Calculated properties

crystal  space group  system  functional  result  observed
WMo₃S₈  Cm  +1% uniaxial strain parallel to [001]  PBE+D3(BJ)  a-axis length 24.05 Å; unit cell dimension b 3.148 Å; lattice constant c 5.519 Å; ρ 5.805 g/cm^3; average nearest-neighbor distance 2.402 Å; shortest S–neighbor distance in the first coordination shell 2.399 Å  -
Ca₂CrO₄  I4/mmm  -  PBE  a-axis length 3.715 Å; lattice constant c 12.08 Å; ρ 3.908 g/cm^3; average nearest-neighbor distance 2.012 Å; shortest Ca–neighbor distance in the first coordination shell 2.273 Å; d_max from Ca to its first coordination shell 2.273 Å  -
YFe₈Al₄  I4/mmm  -  PBE  a-axis length 8.489 Å; lattice constant c 4.940 Å  -
ScCu₂GaO₄  P3̄m1  -  PBE  a-axis length 3.134 Å; lattice constant c 11.50 Å; ρ 5.192 g/cm^3; average nearest-neighbor distance 1.907 Å; shortest Ga–neighbor distance in the first coordination shell 2.057 Å; d_max from Ga to its first coordination shell 2.057 Å  -
Bi₄S₃Te₃  Cm  +0.8% isotropic strain within the (100) plane  PBE+D3(BJ)  a-axis length 19.23 Å; unit cell dimension b 4.228 Å; lattice constant c 7.306 Å; ρ 7.411 g/cm^3; average nearest-neighbor distance 2.931 Å; shortest Bi–neighbor distance in the first coordination shell 2.765 Å  -
cesium hexafluoroantimonate (CsSbF₆)  R3̄  -  PBEsol  a-axis length 7.919 Å; lattice constant c 8.077 Å; ρ 4.186 g/cm^3; average nearest-neighbor distance 2.059 Å  a = 7.904, c = 8.261 Å (diffraction)
Mg2Zn3O5  Imm2  +3% biaxial strain in the (010) plane  r2SCAN  a-axis length 3.325 Å; unit cell dimension b 15.70 Å; lattice constant c 4.694 Å; ρ 4.400 g/cm^3; average nearest-neighbor distance 1.988 Å; shortest Mg–neighbor distance in the first coordination shell 1.985 Å  -
ZrMoO₅  Pm  +1% isotropic strain within the (010) plane  PBE  a-axis length 4.014 Å; unit cell dimension b 3.787 Å; lattice constant c 6.657 Å; ρ 4.431 g/cm^3; average nearest-neighbor distance 1.893 Å; shortest Mo–neighbor distance in the first coordination shell 1.775 Å  -